columbite-type ZnV2O6
functional: r2SCAN+U
E_f: -2.2 eV/atom

monoclinic Na3BS3 (space group C2/c)
functional: DFT (r2SCAN)
E_f: -1.1 eV/atom

tetragonal GdAuTe2 (space group P-421m)
functional: DFT (r2SCAN)
E_f: -1.0 eV/atom

tetragonal Eu2Pd3AuGe4 (space group P-4m2)
functional: DFT (r2SCAN)
E_f: -0.7 eV/atom

tetragonal Ca4As2S (space group I-42d)
functional: DFT (r2SCAN)
E_f: -1.7 eV/atom

RuGa2 (space group Fddd)
functional: DFT (r2SCAN)
E_f: -0.4 eV/atom
measured: formation enthalpy -123 kJ/mol (give or take 0.017, by direct synthesis calorimetry)

orthorhombic Hf3Ni2Si3 (space group Cmcm)
functional: DFT (r2SCAN)
E_f: -0.9 eV/atom

tetragonal Sr2CoO4 (space group I4/mmm)
functional: DFT (r2SCAN)
E_f: -2.3 eV/atom

triclinic BaGaSi5O2N7 (space group P1)
functional: DFT (r2SCAN)
E_f: -1.6 eV/atom

orthorhombic PbZrO4 (space group P21212)
functional: r2SCANh
E_f: -2.3 eV/atom

Co2VSi (space group Fm-3m)
functional: DFT (r2SCAN)
E_f: -0.5 eV/atom

monoclinic NaYMnWO6 (space group P21)
functional: DFT (r2SCAN)
E_f: -2.7 eV/atom